At the DFT-HSE06 level, Sr2CePtO6 (space group P21/c) shows a computed smallest direct band-gap energy E$_{g}$,dir of 3.31 eV, a computed E$_{g}$ (with SOC) of 3.01 eV and a computed direct band gap with SOC of 3.08 eV. According to DFT-HSE06, F$_{9}$HgLi$_{2}$Rb$_{3}$ (space group P$\bar{3}$m1) has a computed smallest direct band-gap energy E$_{g}$,dir of 1.57 eV. At the r²SCAN+rVV10 level, Au$_{2}$CaSe$_{4}$Sn (space group I222) shows a computed smallest direct band-gap energy E$_{g}$,dir of 1.48 eV and a computed E$_{g}$ (with SOC) of 1.29 eV. According to DFT-HSE06, Fr2AgGaCl6 (space group Fm-3m) has a computed smallest direct band-gap energy E$_{g}$,dir of 2.34 eV, a computed E$_{g}$ (with SOC) of 2.33 eV and a computed direct band gap with SOC of 2.33 eV. According to DFT-HSE06, C$_{10}$H$_{10}$Br$_{2}$HgN$_{6}$O$_{2}$ (space group P$\bar{1}$) has a computed smallest direct band-gap energy E$_{g}$,dir of 3.16 eV, a computed E$_{g}$ (with SOC) of 3.12 eV and a computed direct band gap with SOC of 3.12 eV. At the DFT-HSE06 level, KSe$_{4}$Tl$_{2}$U (space group P2/m) shows a computed smallest direct band-gap energy E$_{g}$,dir of 1.19 eV. According to DFT-HSE06, BiO$_{4}$Ru (space group P2$_{1}$/c) has a computed smallest direct band-gap energy E$_{g}$,dir of 1.45 eV. According to r²SCAN+rVV10, Cs$_{2}$HfTe$_{6}$Tm$_{2}$ (space group C2/m) (remark: 4f levels left out) has a computed smallest direct band-gap energy E$_{g}$,dir of 1.56 eV, a computed E$_{g}$ (with SOC) of 0.76 eV and a computed direct band gap with SOC of 1.19 eV. According to DFT-HSE06, NiSSe (space group P2$_{1}$3) has a computed smallest direct band-gap energy E$_{g}$,dir of 2.04 eV. At the DFT-HSE06 level, Rb5PdAuO2 (space group P4/mmm) shows a computed smallest direct band-gap energy E$_{g}$,dir of 0.75 eV, a computed E$_{g}$ (with SOC) of 0.56 eV and a computed direct band gap with SOC of 0.66 eV. According to DFT-r2SCAN, RbNa2B6O10Br (space group Pnma) has a computed smallest direct band-gap energy E$_{g}$,dir of 5.67 eV. At the DFT-HSE06 level, Br$_{6}$Cs$_{2}$GaY (space group P2$_{1}$/c) shows a computed smallest direct band-gap energy E$_{g}$,dir of 3.99 eV and a computed E$_{g}$ (with SOC) of 3.95 eV. At the DFT-HSE06 level, Bi$_{2}$FrMg$_{4}$Sb (space group P4/mmm) shows a computed smallest direct band-gap energy E$_{g}$,dir of 1.34 eV, a computed E$_{g}$ (with SOC) of 0.78 eV and a computed direct band gap with SOC of 0.78 eV. At the DFT-HSE06 level, monazite-type calcium selenate (space group P2$_{1}$/c) shows a computed smallest direct band-gap energy E$_{g}$,dir of 5.85 eV and a computed E$_{g}$ (with SOC) of 5.85 eV. According to r²SCAN+rVV10, K$_{2}$Pb$_{2}$Se$_{6}$U (space group C2/m) has a computed smallest direct band-gap energy E$_{g}$,dir of 0.85 eV and a computed E$_{g}$ (with SOC) of 0.66 eV. According to DFT-HSE06, ZnV$_{2}$O$_{6}$ (zinc metavanadate) (space group Amm2) has a computed smallest direct band-gap energy E$_{g}$,dir of 3.33 eV and a computed E$_{g}$ (with SOC) of 3.30 eV. Measurements on ZnV2O6 (C2/m) find a smallest direct gap of 2.6 eV (powder, diffuse reflectance) and a band gap of 2.09 eV (powder, diffuse reflectance).